First-principles data

Q: What does r2SCAN give for monoclinic Zr9C in C2/m?
A: The volume is 21.4 Å³ per atom.

Q: What does r2SCAN+rVV10 give for rock-salt lithium bromide?
A: The volume is 20.1 Å³ per atom.
When it is measured, the volume is 20.81 Å³/atom (diffraction).

Task: estimate the r2SCAN result for monoclinic VCuSi2 in P2_1/m.
Answer: volume 13.9 Å³ per atom

Q: What does r2SCAN+U give for BiCrGeO5 in Pbam?
A: The volume is 11.7 Å³ per atom.

Task: estimate the r2SCAN+rVV10 result for Mn(NH2)2 in P42/nmc.
Answer: volume 8.6 Å³ per atom
Measurements on Mn(NH2)2 (I41/acd) find a volume of 9.42 Å³/atom (diffraction).

Q: What does r2SCAN+rVV10 give for trigonal Zn2Sn2As3P in P-3m1?
A: The volume is 22.2 Å³ per atom.

Task: estimate the r2SCAN result for Mo3B in P42/n.
Answer: volume 13.1 Å³ per atom

Task: estimate the r2SCAN+U result for Cd2MnO4 in Pbam.
Answer: volume 11.5 Å³ per atom

Task: estimate the r2SCAN+U+rVV10 result for monoclinic Pb3TiO4 in P2_1/m (ISPIN = 1).
Answer: volume 16.9 Å³ per atom

Q: What does r2SCAN+rVV10 give for In2TeS5 in P-3m1?
A: The volume is 27.9 Å³ per atom.

Q: What does r2SCAN give for rhombohedral sodium acid fluoride in R-3m?
A: The volume is 11.6 Å³ per atom.
In experiments on NaHF2 (R-3m), the volume is 11.98 Å³/atom (diffraction).

Q: What does r2SCAN+rVV10 give for tetragonal CaCrSb in P4/nmm?
A: The volume is 24.5 Å³ per atom.